First-principles data

## TbMn<sub>4</sub>Al<sub>8</sub> (I4/mmm, No. 139), (101) surface
r2SCAN results
surface energy σ: 1.64 J/m^2

## Ba<sub>2</sub>PdZn (Amm2, No. 38)
r2SCAN+rVV10, harmonic results
lowest optical phonon frequency ω<sub>opt</sub>(Γ) in r2SCAN (< 0 if imaginary): 54 cm-1
highest Γ-point phonon frequency without LO-TO splitting (r2SCAN): 152 cm-1
minimum r2SCAN phonon frequency at cell-doubling zone-boundary points (negative if imaginary): 28 cm-1
ω of the most imaginary phonon mode (vdW-corrected r2SCAN, negative, 0 if absent): 0 cm-1
ω<sub>max</sub> (r2SCAN): 154 cm-1
⟨ω<sub>ph</sub>⟩ (r2SCAN): 80 cm-1

## Sb<sub>2</sub>Se<sub>2</sub>S (Pnma, No. 62)
HSE06+D3 results
computed E<sub>g</sub>^dir: 1.62 eV
computed SOC-corrected band gap: 1.40 eV
density: 5.75 g/cm^3
decomposition energy (negative if stable): 2 meV atom⁻¹
experimental value: Sb2Se2S (alloy, Pnma): band gap 1.25 eV (nanostructure, optical absorption)

## LiMgAs (F-43m, No. 216)
r2SCAN+rVV10 results
ΔH<sub>f</sub>: -0.89 eV/atom

## yttrium oxyorthogermanate (C2/c, No. 15), temperature: 300
r2SCAN results
κ<sub>L</sub>,c(300 K) from DFT (r2SCAN) + phonon BTE: 3.02 W/(m K)

## BiInTe (P-3m1, No. 164)
HSE06 results
computed band gap E<sub>g</sub>: 0.00 eV

## Cu<sub>2</sub>MgGeTe<sub>4</sub> (I-42m, No. 121), (001) surface
r2SCAN results
ionization energy: 4.90 eV

## Pt<sub>3</sub>Se<sub>4</sub> (R-3m, No. 166)
r2SCAN results
mean atomic volume: 20.8 Å^3/atom

## Sc4TiN5 (I4/m)
r2SCAN results
computed band gap E<sub>g</sub>: 0.00 eV

## β-gallium oxyhydroxide
r2SCAN+rVV10 results
incompressibility: 163 GPa

## Ti<sub>8</sub>GeSi<sub>7</sub> (P-1, No. 2)
r2SCAN results
density: 4.55 g/cm^3
decomposition energy (negative if stable): 8 meV atom⁻¹
crystal binding energy relative to isolated atoms: 5.40 eV/atom
density of states at the Fermi level: 0.24 per eV per atom

## Sm<sub>3</sub>GaO<sub>6</sub> (Cmc2<sub>1</sub>, No. 36)
Boltzmann equation in r2SCAN results
proportion of κ<sub>L</sub> due to wave-like phonon tunnelling at 300 K (Boltzmann equation, r2SCAN): 6.80 %
κ<sub>ph</sub> anisotropy ratio (max/min, 300 K, r2SCAN-BTE): 1.48
smallest eigenvalue of the κ<sub>L</sub> tensor at 300 K (r2SCAN-BTE): 4.21 W/(m K)
average phonon broadening relative to mode frequency at 300 K from the BTE with the r2SCAN functional: 1.98 %
r2SCAN direction-averaged lattice thermal conductivity κ<sub>L</sub> at 300 K: 5.11 W/(m K)